DFT results

GeSiC2 (space group #160), (0001) plane strained biaxially by +0.8%; SCAN; average electron effective mass 0.31 m0
CdGeP2 (space group #122), lattice fixed to that of ZnGeP2; DFT (PBEsol); hole conductivity effective mass (directional harmonic mean) 0.206 m0
ZrGeC2 (space group R3m); DFT (r2SCAN); atomic volume 14 Å³ per atom
rock-salt CaTe, (001) plane strained biaxially by -1%; DFT (PBEsol); Hill-averaged shear modulus GH 26.57 GPa; Hill Young's modulus EH 66.24 GPa; E(ε) − E(0) 2.144 meV/atom; avg. in-plane stress (+ = tension) -1.113 GPa; Poisson's ratio (Voigt–Reuss–Hill average) 0.247
MgKSb (space group #129); DFT (PBEsol); Hill-averaged shear modulus GH 15.29 GPa; Hill Young's modulus EH 37.93 GPa; C11 56.10 GPa; C12 7.73 GPa; C13 14.14 GPa; C33 36.96 GPa
delafossite AlCuO2 (space group #166); DFT (LDA); C33 636.9 GPa; C44 39.94 GPa; Poisson's ratio (Voigt–Reuss–Hill average) 0.309; longitudinal wave speed cL in a polycrystal 7.743 km/s; polycrystalline transverse sound velocity 4.068 km/s; Debye temperature from elastic wave velocities 635.5 K
zinc-blende ZnS, at 7.5 GPa; HSE06@PBE; calculated minimum direct band gap 3.838 eV [measured: ZnS (zincblende, F-43m) at ambient pressure: band gap 3.7 eV (300 K)]
rock-salt CsF (space group Fm-3m), at 1 GPa; PET-OMAD-S (machine-learned potential); atomic volume 25 Å³ per atom [measured: CsF (Fm-3m) at ambient pressure: volume 27.11 Å³/atom (diffraction)]
rock-salt ScSb (space group #225), at 6 GPa; DFT (r2SCAN); calculated E_gap 0.0 eV
SrBa3N2Br2 (space group #6); PET-OMAD-S (machine-learned potential); K0 40 GPa
AuCu2In (space group P3m1); DFT (PBEsol); mass per unit volume 11.60 g/cm³; ⟨dNN⟩ 2.598 Å; a-axis lattice constant 2.909 Å; c 8.576 Å; average nearest-neighbor distance at the 12-coordinate Cu site 2.753 Å
Al2HgC2 (space group #164); DFT (PBEsol); N(E) within ~0.2 eV of EF 0.140 states/eV per atom